DFT results

## Pt2Mo-type VNi2 [Immm], -1% uniaxial strain along [100]
PET-OMAD-S (machine-learned potential) results
lowest q = 0 optical phonon frequency ν_opt (minus sign if imaginary): 186.6 1/cm

## Sc3In2GaN6 [R3]
GGA-PBE results
static dielectric constant κ: 14

## dicesium sodium yttrium hexachloride [No. 225]
GGA-PBEsol results
calculated direct gap Eg,dir: 5.035 eV

## Ge7S3Se4 [No. 160], R3m ordered phase, 14% dissimilar pairs
GGA-PBE results
volume per atom: 23 Å³ per atom

## cubic perovskite strontium titanium oxide
GLLB-SC results
calculated VBM–CBM gap: 3.8 eV
measured: band gap 3.2 eV (cubic perovskite)

## cubic zirconium oxide [No. 225], under 2.5 GPa pressure
HSE06@PBE results
calculated VBM–CBM gap: 5.4 eV
measured: ZrO2 (cubic fluorite, Fm-3m) at ambient pressure: band gap 5.8 eV (indirect)

## AlB5N6 [No. 38], under 1 GPa pressure
GFN1-xTB (tight binding) results
volume per atom: 10 Å³ per atom

## CeIrAs [No. 194]
PET-OMat-S (machine-learned potential) results
volume per atom: 21 Å³ per atom

## CuAl3 [No. 166]
LDA results
remark: doubtful
avg. Fermi velocity vF: 10.25 10⁵ m/s

## Ta2WGe6 [C222], -3% uniaxial strain along [100]
GGA-PBE results
lattice parameter along the a axis: 4.809 Å
lattice constant b: 8.724 Å
c lattice constant: 6.790 Å
mass per unit volume: 11.44 g cm⁻³
average distance from each atom to its closest neighbor: 2.656 Å
distance from tungsten to the closest atom in its first coordination shell: 2.653 Å

## CaCd2As2 [P-3m1], -1.5% biaxial strain in the (0001) plane
GGA-PBE results
strain component in the direction normal to (0001): 1.041 %

## K2SbNbO6 [No. 25]
GGA-PBEsol results
volume per atom: 13 Å³ per atom

## TiWO5 [No. 107]
LDA results
remark: doubtful
CBM effective mass: 0.35 m_e

## SrTl [No. 221], (001) biaxial strain, ε = -1.2%
MACE-MPA-0 (machine-learned potential) results
volume per atom: 34 Å³ per atom
measured: unstrained SrTl (Pm-3m): volume 32.58 Å³/atom (diffraction)

## Sb2SeTe2, sheet, +2.4% biaxial strain in its plane
HSE06@PBE results
calculated direct gap Eg,dir: 1.148 eV

## LaSi2TaO8 [No. 119]
SevenNet-0 (machine-learned potential) results
volume per atom: 12 Å³ per atom